LDA gives a wurtzite aluminum nitride(10-10) slab (P6₃mc) (film 8.0 angstroms in thickness) an E_vac − E_CBM of 3.29 eV. In the lab, AlN (wurtzite, P63mc) shows an electron affinity of 1.9 eV (298 K).
PBE+D3(BJ) gives a sheet of InGaS2 (R3m) (4 layers) a cleavage energy Ecl of 0.31 J m-2.
PBEsol gives a (001)-oriented surface of Y₅Ru₂ intermetallic (C2/c) (film 7.1 angstroms in thickness) a mean NN distance of 2.656 Å, a separation of the film's two opposite outermost atomic planes of 5.866 Å and a min. internuclear distance of 2.558 Å.
PBEsol predicts that a neutral O vacancy defect (site 1 of 2) in ordered Ga₀.₅Al₁.₅O₃ (R3) (40-atom supercell, referenced to the pure elements) has a formation energy of 5.63 eV.
MACE-MPA-0 (machine-learned potential) predicts that an Al₃NPAs(010) slab (Imm2) (film 3.7 angstroms in thickness) has a specific surface energy of 0.60 J m-2.
LDA+SOC predicts that BaPtSb (barium platinum antimonide) (P-6m2) has a calculated band gap Eg of 0.00 eV. In the lab, it shows a band gap of 0 eV (a metal, no gap).
PBE gives ordered Sn₀.₅Si₀.₅O₂ (Cc) a formation energy per atom of -2.04 eV atom⁻¹.
PBE predicts that a Ge₄Si₃C(11-20) slab (P3m1) (film 9.5 angstroms in thickness) has an E_vac − E_CBM of 4.45 eV.